DFT results

With rSCAN, we obtain for AgNb (Pm-3m, No. 221) a volume of 17.8 Å³/atom. With WC, we obtain for the (100) surface of AgCu2Al4 (I4mm) (4.1 Å film) (remark: doubtful: the cell's symmetry or starting geometry may have kept it from a lower structure) a density of states within about 0.2 eV of the Fermi level of 0.379 states/eV per atom. Calculations on the AlLa2Si(010) surface (Amm2, No. 38) (9.0 Å thin film) with DFT (PBEsol) yield a calculated band gap of 0.00 eV. With DFT (PBEsol), we obtain for CoIr9Ti2 (P4/mmm, No. 123) (remark: not the ground state) a density of states within about 0.4 eV of the Fermi level of 0.858 states/eV per atom, a spin polarisation near the Fermi level of 0.58 % and a largest spin moment on one atom of 1.412 μB. Calculations on the (101) surface of Rh4CoAl5 (P4/mmm) (11.6 Å film) with BLYP yield a calculated band gap of 0.00 eV. Calculations on Ga_Hg (site 1 of 2) in Cd2HgTe3 (Cm, No. 8) (1 out of 6) with DFT (r2SCAN) yield a lattice constant a of 17.09 Å, a lattice constant b of 4.670 Å, a lattice constant c of 11.02 Å, a mean distance from the doped site to its 4 nearest neighbours of 2.722 Å and a change in volume per atom of -0.127 %. With hybrid DFT (HSE06), we obtain for the AlCaZn(100) surface (Imm2, No. 44) (6.8 Å thin film) a density of states within about 0.2 eV of the Fermi level of 0.529 states/eV per atom. Calculations on Ag substituting for Al (next to 8 Al and 4 Ti) in TiAl2 (I41/amd) (1 in 16) with hybrid DFT (HSE06) yield a density of states within about 0.4 eV of the Fermi level of 0.331 states/eV per atom. Calculations on Pt_Ni (next to 4 Ni and 8 Zn) in FeNi4Zn3 (P4/mmm, No. 123) (x_Pt = 25%) with LDA (VWN) yield a density of states within about 0.4 eV of the Fermi level of 0.570 states/eV per atom, a spin polarisation near the Fermi level of -35.75 %, a net spin moment of the cell of 3.432 μB and a largest spin moment on one atom of 2.649 μB. With rev-vdW-DF2, we obtain for the Co2Ge(001) surface (P4/nmm, No. 129) (11.7 Å thin film) (remark: doubtful: it includes the strain energy of another functional's geometry) a surface energy of 1.36 J/m2. With PET-OMat-S (machine-learned potential), we obtain for Al2Co5Cu3 (Pm, No. 6) a volume of 11.8 Å³/atom. Calculations on a neutral Ca-on-Sr antisite (site 2 of 2) in Sr3Ca4Zn (P4/mmm) (32-atom cell, from the pure elements) with DFT (LDA) (remark: doubtful: it includes the strain energy of another functional's geometry) yield a formation energy of 0.16 eV. Calculations on the F6LiRbSn(11-20) surface (P312, No. 149) (10.8 Å thin film) with DFT (r2SCAN) yield a surface energy of 0.76 J/m2. With HSE12s, we obtain for AgAu5Pd6 (P2/m, No. 10) a density of states within about 0.4 eV of the Fermi level of 0.387 states/eV per atom. With r2SCAN-L, we obtain for Zn_Al in AlGeO5Y (Pbam, No. 55) (1 out of 4) (remark: doubtful: it includes the strain energy of another functional's geometry) a substitution energy of 6.17 eV. Calculations on AgCa4Mg (P4/mmm, No. 123) with hybrid DFT (HSE06) yield a density of states within about 0.4 eV of the Fermi level of 0.726 states/eV per atom, a shear modulus (Hill average) of 11.48 GPa, a Young's modulus (Hill average) of 29.49 GPa, an elastic constant C11 of 37.86 GPa, an elastic constant C12 of 13.41 GPa and an elastic constant C13 of 18.14 GPa. With DFT (r2SCAN), we obtain for Co4Fe2MnPd2 (P3m1, No. 156) a density of states within about 0.4 eV of the Fermi level of 0.778 states/eV per atom, a spin polarisation near the Fermi level of -58.14 % and a largest spin moment on one atom of 3.196 μB. Calculations on neutral V_Sn (site 2 of 3) in Ni3PdSn4Sr2 (P-4m2, No. 115) (periodic cell with 30 atoms) with DFT (r2SCAN) yield a mean outward shift of the defect site's first shell of neighbours of 0.100 Å and a largest shift of a host atom of 0.136 Å. Calculations on a (100) surface slab of InMgPt (about 14 Å thick, with gallium in place of the outermost indium) with hybrid DFT (HSE06) yield a calculated band gap of 0.00 eV. With HISS, we obtain for the O3OsTl(11-20) surface (R-3, No. 148) (8.2 Å thin film) an electron affinity of 4.72 eV. Calculations on As2GaIn4Sb3 (Imm2, No. 44) with DFT (r2SCAN) yield a formation energy of -0.26 eV/atom. As measured, NiSi (Pnma) has a work function of 4.84 eV (approximate value). With DFT (r2SCAN), we obtain for the (001) surface of MnP-type NiSi (Pnma) (5.5 Å film) a work function of 4.30 eV. With hybrid DFT (HSE06), we obtain for AsSc3Te2 (C2/c, No. 15) a calculated band gap of 0.00 eV. Calculations on a neutral Au vacancy (next to 7 In and 1 Sb) in Au3In4Sb2 (P3m1) (36-atom cell) with DFT (r2SCAN) yield a density of states within about 0.4 eV of the Fermi level of 0.354 states/eV per atom. Calculations on STe7W4 (P3m1, No. 156) with hybrid DFT (HSE06) yield a calculated widest gap near the Fermi level of 0.367 eV and a calculated gap between filled and empty levels of 0.367 eV. Calculations on Pd substituting for Ag (site 2 of 3) in Ag5Cu3 (R-3m) (1 in 20) with DFT (r2SCAN) yield a density of states within about 0.4 eV of the Fermi level of 0.266 states/eV per atom. With DFT (PBEsol), we obtain for Cd_Sn in RhSn2 (I4/mcm, No. 140) (1 out of 16) a density of states within about 0.4 eV of the Fermi level of 0.413 states/eV per atom. Calculations on BiNb2SbZr2 (Cmcm, No. 63) with WC yield a calculated band gap of 0.00 eV. With SCAN+rVV10, we obtain for InIrO4 (P2/c, No. 13) a calculated band gap of 0.00 eV. When NpO2 (Fm-3m) is measured, the band gap is 2.85 eV (film, 295 K, optical absorption). Calculations on fluorite NpO2 with HISS yield a calculated band gap of 4.04 eV. Calculations on a (100) surface slab of Ge4MnSe5 (about 9 Å thick, with lead in place of the outermost germanium) with DFT (PBEsol) yield a mean distance to the nearest neighbour of 2.603 Å, a height between the outermost atoms of 8.423 Å and a distance from a replaced site to the nearest atom of the rest of the film of 2.788 Å. With DFT (r2SCAN), we obtain for the (100) surface of YPt3P (I4mm) (5.9 Å film) a work function of 4.22 eV.